Computed values

[HSE06 hybrid DFT] Zn₂CdMgBa₂Se₆ (No. 12), +0.8% biaxial strain in the (010) plane: calculated min. direct gap = 2.889 eV
[r2SCAN meta-GGA] HfAg2In (P2/m) (remark: doubtful): electronic density of states near the Fermi level (within about 0.2 eV) = 0.425 states/eV per atom, average Fermi velocity = 5.692 10⁵ m/s, Hill shear modulus = 24.11 GPa, VRH Young's modulus = 66.88 GPa, Drude plasma energy ħω_p averaged over directions = 4.887 eV, direction-averaged resistivity scaling figure of merit (ρ0λ) = 14.94 10⁻¹⁶ Ω m²
[DFT (PBEsol)] zinc blende cadmium sulphide, -0.5% uniaxial strain along [001]: average volume per atom = 24.7 A^3/atom [experimental value: unstrained CdS (F-43m): volume = 24.81 Å³/atom (diffraction)]
[DFT (PBEsol)] Li2HgSiSe2Te2 (Fmm2), +1.2% shear strain between [010] and [100]: E(ε) − E(0) = 0.097 meV per atom, shearing stress (τ) = 0.098 GPa
[DFT (PBEsol)] Al₃Ru₄W (No. 139), -0.75% uniaxial strain along [100]: minimum optical phonon frequency ω_min at the Γ point (imaginary modes negative) = 131.5 cm-1
[vdW-DF2] MgBiSbF12 (P1): average volume per atom = 14.2 A^3/atom
[r²SCAN+rVV10] TiMoSeTe3 (P3m1) (remark: without LO-TO splitting): highest optical phonon frequency at Γ = 300 cm-1
[HSEsol] SnZnTi₂ (No. 123): elastic modulus C13 = 90.05 GPa, elastic modulus C33 = 203.0 GPa, elastic modulus C44 = 112.6 GPa, Voigt-Reuss-Hill Poisson ratio ν_VRH = 0.239, longitudinal sound speed in the polycrystalline material = 5.769 km/s, polycrystalline shear wave velocity = 3.377 km/s
[optB86b-vdW] Pb₃CdS₄ (No. 160), at 0.5 GPa: average volume per atom = 31.2 A^3/atom
[PBEsol+DMFT] TaW3Ru2 (Cmm2): max. long-lived d moment (PM state) = 0.262 μB, largest instantaneous d-shell magnetic moment = 1.589 μB, QP mass enhancement = 1.227
[PET-OMat-S (machine-learned potential)] SnMn₂CuO₆ (No. 146) (remark: without LO-TO splitting): highest optical phonon frequency at Γ = 561 cm-1
[DFT (PBEsol)] HfLi₂Sr₂Se₅ (No. 12): average volume per atom = 23.6 A^3/atom
[DFT (PBEsol)] MgPbF6 (R-3): minimum optical phonon frequency ω_min at the Γ point (imaginary modes negative) = -193.9 cm-1, orientationally averaged electronic relative permittivity εr,∞ = 3.210, isotropically averaged refractive index n(λ → ∞) = 1.792
[PET-OMAD-S (machine-learned potential)] Al4P3Sb (Amm2), -1.2% uniaxial strain along [100]: E(ε) − E(0) = 0.865 meV per atom, applied uniaxial stress (σ > 0 for tension) = -1.026 GPa
[r²SCAN+D3(BJ)] Ge₃Si₂C (No. 119) (remark: doubtful: it includes the strain energy of another functional's geometry): formation energy per atom = 0.38 eV atom⁻¹
[r2SCAN meta-GGA] V₃CN₂ (No. 38): electronic density of states near the Fermi level (within about 0.2 eV) = 0.262 states/eV per atom, Drude plasma energy ħω_p averaged over directions = 3.282 eV, direction-averaged resistivity scaling figure of merit (ρ0λ) = 18.10 10⁻¹⁶ Ω m²
[AM05] Cd2Ag3 (Immm), -3% uniaxial strain along [001]: average volume per atom = 17.7 A^3/atom
[r2SCAN meta-GGA] SiGe (Pmma), at 2 GPa: calculated energy gap = 0.53 eV [experimental value: Si0.5Ge0.5 (alloy, amorphous): optical gap = 1.43 eV (film, hydrogenated a-Si,Ge:H, about 50 at.% Ge, magnetron sputtered, Tauc plot)]
[DFT (PBEsol)] Zn2Ag2Al (I4/mmm): average volume per atom = 15.5 A^3/atom
[PET-OMat-S (machine-learned potential)] AlCu₂Ag (No. 119): formation energy per atom = -0.09 eV atom⁻¹
[DFT-LDA] B2 PdMn, +1% biaxial strain in the (110) plane (remark: not the ground state): electronic density of states near the Fermi level (within about 0.2 eV) = 0.681 states/eV per atom, electron spin polarization in an energy window around EF = -60.14 %, maximum site-projected spin moment = 3.694 μB, E(ε) − E(0) = 2.319 meV per atom, average in-plane stress (tensile positive) = 2.617 GPa [experimental value: unstrained PdMn (CuAuI type, P4/mmm): ordered moment = 4.4 μB (for Mn, 298 K, neutron diffraction)]
[DFT-LDA] AgSrO₂ (No. 123), -0.8% uniaxial strain along [001]: electronic density of states near the Fermi level (within about 0.2 eV) = 0.165 states/eV per atom, average Fermi velocity = 7.814 10⁵ m/s, E(ε) − E(0) = 0.427 meV per atom, applied uniaxial stress (σ > 0 for tension) = -1.221 GPa
[PBE0] Mg₅CaP₄ (No. 164): calculated energy gap = 2.63 eV
[HSE06 hybrid DFT] Ca₂HgNBi (No. 123) (remark: without LO-TO splitting): highest optical phonon frequency at Γ = 391 cm-1